Computed values

Calculations on Nb₂Sr₃O₇ in I4/mmm with r²SCAN yield a modulus of rigidity of 78 GPa and a tensile modulus of 201 GPa.

Calculations on 1T-hafnium disulfide with r2SCAN+rVV10 yield an ε(0) of 25. In the lab, it shows a static permittivity of 20.5 (CdI2 type, in the basal plane, 298 K, from oscillator fit to reflectance, infrared reflectance).

With r²SCAN, we obtain for a neutral N vacancy (VN) in Ti₄HfN₆ in Cmcm a total magnetic moment change ΔM upon vacancy formation of 0.00 μ_B.

With r2SCAN0, we obtain for TaSn₈Hf₇F₄₈ in I4/mmm a ΔH_f of -3.4 eV per atom.

Calculations on Sr₅Sb₃ in P6₃/mcm with r2SCAN+rVV10 yield a modulus of rigidity of 23 GPa and a tensile modulus of 56 GPa.

With r²SCAN, we obtain for Co₁₂Sc₂Ge₇ in P-6 a cell volume per atom of 13 Å^3/atom.

Calculations on AuGaTe in P21/c with r²SCAN yield a calculated energy gap of 0.4 eV.

Calculations on CsAlTiO4 in Imm2 with r²SCAN yield a ΔH_f of -3.1 eV per atom.

Calculations on a (001)-oriented surface of Li₄OCl₂ in I4/mmm with r²SCAN yield a γ_surf of 0.2 J m-2.

Calculations on chalcopyrite silver aluminum selenide in I-42d with G0W0 with spin-orbit coupling yield a calculated energy gap of 2.6 eV. When AgAlSe2 (I-42d) is measured, the band gap is 2.5 eV.

With r²SCAN, we obtain for GaCu₂Fe₂ in R-3m a bulk modulus B of 152 GPa.

With r²SCAN, we obtain for Bi₃SbS₆ in P2₁/m an ε_elec from r2SCAN of 11.75.

Calculations on the (203) surface of Pt2Cu in Pnma with r²SCAN yield a workfunction of 5.5 eV.

Calculations on GaV3O9 in C2/c with r²SCAN yield a crystal density of 3.12 g/cm3, an energy above the convex hull of competing phases of 5 meV/atom and a cohesive energy of 5.67 eV per atom.

Calculations on YInTe2 in R-3m (start: HSE06) with GW (G0W0 from HSE06) yield a calculated energy gap of 0.6 eV.

With PBEsol, we obtain for Ti3GaC in Cmcm a cell volume per atom of 14 Å^3/atom.